Simulation summary

yttrium indium aluminum nitride (YIn2AlN4) in Cmmm
functional: HSE06 hybrid DFT
theoretical E_g^dir: 1.444 eV

wurtzite CdS, uniaxial strain ∥ [1-100]: -0.5%
functional: DFT (PBEsol)
volume per atom: 24.8 Å³/atom
observed: unstrained CdS (P63mc): volume 25.12 Å³/atom (diffraction)

GaAl6P3As4 in C2/m
functional: PET-OMat-S (machine-learned potential)
remark: without LO-TO splitting
highest Γ-point phonon frequency: 301 cm^-1

B4PAsSb2 in R3m
functional: r²SCAN0
theoretical VBM–CBM gap: 1.83 eV

Pb2NH in P-3m1
functional: r2SCAN meta-GGA
lowest zone-centre optic mode frequency (negative when imaginary): -291.4 cm^-1

ScTa3Ag4 intermetallic in I4mm
functional: r2SCAN meta-GGA
formation enthalpy: 0.17 eV atom⁻¹

CrAg8 intermetallic in I4/mmm
functional: MACE-MPA-0 (machine-learned potential)
volume per atom: 17.9 Å³/atom

BaGaSiF in P4/nmm, lattice fixed to that of BaAlSiF
functional: r2SCAN meta-GGA
avg. NN distance r_NN: 2.604 angstrom
mean bond length between the Ga site and its 4 nearest neighbours: 2.578 angstrom

wurtzite BN, strained +3.38% in shear between [1-100] and [11-20]
functional: r²SCAN+D4
remark: without LO-TO splitting
highest Γ-point phonon frequency: 1152 cm^-1
observed: unstrained BN (hexagonal, P63/mmc): highest zone-centre phonon 1370 cm⁻¹ (Lorentz oscillator parameters from literature infrared data)

TiIrRuCu intermetallic in Pmmm
functional: DFT (PBEsol)
bulk elastic modulus: 253 GPa

Na3Au2I in P4/mmm
functional: r2SCAN meta-GGA
density of states within about 0.2 eV of the Fermi energy: 0.117 states/eV per atom

hafnium niobium nickel silicide (HfNbNiSi3) in Amm2
functional: DFT (PBEsol)
remark: without LO-TO splitting
highest Γ-point phonon frequency: 391 cm^-1

Hf4AlPb intermetallic in I422
functional: optB88-vdW
theoretical VBM–CBM gap: 0.00 eV

molybdenum iron cobalt silicide (MoFeCoSi) in F-43m
functional: PET-OMat-S (machine-learned potential)
formation enthalpy: -0.17 eV atom⁻¹

Mg2Zn2S3Te in P3m1
functional: PET-MAD-S 1.6 (machine-learned potential)
bulk elastic modulus: 56 GPa

magnesium lutetium titanium oxide (MgLu2TiO6) in R-3
functional: PET-OMAD-S (machine-learned potential)
remark: without LO-TO splitting
highest Γ-point phonon frequency: 651 cm^-1

rubidium titanium chloride (Rb2TiCl6) in P-3m1
functional: HSE06 hybrid DFT
theoretical E_g^dir: 3.440 eV

Sr2PtNi3 in R-3m
functional: MACE-MPA-0 (machine-learned potential)
volume per atom: 18.0 Å³/atom

hafnium oxide (HfO2) in P42/nmc, ε_biax = -1.2% in the (100) plane
functional: r2SCAN meta-GGA
remark: doubtful: two programs disagree under PBEsol
lowest zone-centre optic mode frequency (negative when imaginary): 12.58 cm^-1

XeF2 in I4/mmm
functional: HSE06+D3
volume per atom: 23.0 Å³/atom

ScHfIrPd intermetallic in F-43m
functional: HSE06 hybrid DFT
theoretical VBM–CBM gap: 0.00 eV

strontium calcium chloride (Sr3CaCl8) in I4/mmm
functional: DFT (PBEsol)
stiffness matrix element C33: 77.70 GPa
stiffness matrix element C44: 8.87 GPa
Voigt-Reuss-Hill Poisson ratio ν_VRH: 0.338
longitudinal sound velocity v_l (polycrystalline): 4.382 km/s
S-wave velocity of the polycrystalline material: 2.169 km/s
elastic-constant Debye temperature T_D: 242.7 K

gallium aluminum phosphide (GaAl2P3) in Imm2, uniaxial strain ∥ [100]: +2%
functional: HSE06 hybrid DFT
theoretical VBM–CBM gap: 2.16 eV

InGa2Al2Sb5 in Imm2
functional: DFT (PBEsol)
theoretical VBM–CBM gap: 0.41 eV